First-principles data

Crystal & Symmetry & Case & Theory & Remark & Result & measured \\
\hline
triclinic K₃SbO₄ & P-1, #2 & - & r2SCAN+rVV10 & - & density 3.59 g/cm³; energy above competing phases -58 meV/atom; cohesive energy 3.91 eV/atom & - \\
monoclinic Hg₂S₃O₄ & C2, #5 & - & QSGW & - & least direct gap by QSGW 5.08 eV & - \\
hexagonal HfLi₂N₂ & P6₃/mmc, #194 & - & GGA-PBEsol & - & formation energy -1.1 eV per atom & - \\
La2PtSb2 & I-42d & (105) surface & r2SCAN+rVV10 & - & surface energy 1.1 J/m² & - \\
Sr4O3F2 & R-3m & - & r²SCAN & - & bulk modulus 84 GPa & - \\
monoclinic In₄Au₁₁AgPd₂₀Ti₄ & P2/m, #10 & - & r²SCAN & - & formation energy -0.4 eV per atom & - \\
Rb2PdTe2 & Immm & (010) surface & r2SCAN+rVV10 & - & surface energy 0.5 J/m² & - \\
LiSr2BiSe & P63/mmc & - & DD-r2SCANH with spin-orbit coupling & - & excess of the least direct gap over the band gap by DD-r2SCANH 0.32 eV & - \\
orthorhombic Pd₂W & Immm, #71 & - & r²SCAN & - & volume 15 Å³ per atom & - \\
triclinic CH₃NH₃TlGe₂Cl₆ & P1, #1 & - & r2SCAN+rVV10 & - & bulk modulus 14 GPa & - \\
monoclinic Au₃PdMo₇V & C2/m, #12 & - & r²SCAN & - & density 12.44 g/cm³; energy above competing phases 99 meV/atom; cohesive energy 4.84 eV/atom; states at Fermi level 0.55 per eV per atom & - \\
tetragonal Bi₂AgO₄ & P4/ncc, #130 & - & r²SCAN & - & formation energy -1.0 eV per atom & - \\
trigonal PtTe & P-3m1, #164 & - & r2SCAN+D4 & - & density 10.62 g/cm³; states at Fermi level 0.445 per eV per atom & - \\
(110)-oriented tetragonal ZrSb₂ surface & P4/nmm, #129 & - & r²SCAN & - & work function 4.5 eV & - \\
hexagonal AlCaSbTe & P6₃mc, #186 & - & r2SCAN+rVV10 & - & volume 31 Å³ per atom & - \\
monoclinic Zn₈Sr₇NaO₁₆ & Cm, #8 & - & r²SCAN & - & formation energy -2.2 eV per atom & - \\
(0001)-oriented hexagonal Sc₈Pb₂N₇ surface & P6₃/mmc, #194 & - & r2SCAN+rVV10 & - & work function 4.8 eV & - \\
CsCl-type CsBr & Pm-3m, #221 & - & r2SCAN+rVV10 & - & volume 39 Å³ per atom & - \\
tetragonal ordered Sr₀.₅Ca₀.₅O & P4/mmm, #123 & - & an estimate of Ce³⁺'s light (PBEsol ΔSCF and a learned potential's force constants) & - & estimated Stokes shift of Ce³⁺ 0.50 eV; estimated width of each of Ce³⁺'s two emission bands at 300 K 284 meV & - \\
orthorhombic ZrHf₂C₂N & Immm, #71 & - & r²SCAN & - & formation energy -1.4 eV per atom & - \\
tetragonal Cu₂IrRh & P4mm, #99 & - & r²SCAN & - & volume 13 Å³ per atom & - \\
orthorhombic W₂Zr₅Ba₈O₂₄ & Cmmm, #65 & - & r²SCAN & - & net magnetic moment 0.0 μB per atom & - \\
Li2CuSiS4 & Pmn21 & - & HSE & - & calculated band gap 1.2 eV & - \\
hexagonal MnKP₃O₉ & P-6c2, #188 & - & r2SCAN+U & - & density 2.81 g/cm³; energy above competing phases -5 meV/atom & - \\
rhombohedral HfLaN₂ & R-3m, #166 & - & GGA-PBEsol & - & net magnetic moment 0.0 μB per atom & - \\
monoclinic In₂Y₄Se₇ & C2/m, #12 & - & r2SCAN+rVV10 & - & formation energy -1.8 eV per atom & - \\
triclinic BeCaSi₂S₆ & P1, #1 & - & r2SCAN+rVV10 & - & volume 20 Å³ per atom & - \\
(001)-oriented monoclinic Al₂O₃ surface & C2/c, #15 & - & r²SCAN & may be polar & surface energy 1.6 J/m² & Al2O3 (phase not stated): mean surface energy = 0.905 J/m² (polycrystal) \\
(110)-oriented tetragonal InCuTe₂ surface & I-42d, #122 & - & the study of adsorption in HSE06 (starting from r2SCAN's structures) & - & adsorption energy of CO by HSE06 -0.45 eV & - \\
rhombohedral Ti₅Sc₃N₈ & R-3m, #166 & - & r²SCAN & - & net magnetic moment 0.0 μB per atom & - \\
(001)-oriented orthorhombic AlCa₃P₃ surface & Pnma, #62 & - & r²SCAN & - & surface energy 0.7 J/m² & - \\
NbRh3Pd2 & P-3m1 & - & r²SCAN & - & formation energy -0.4 eV per atom & - \\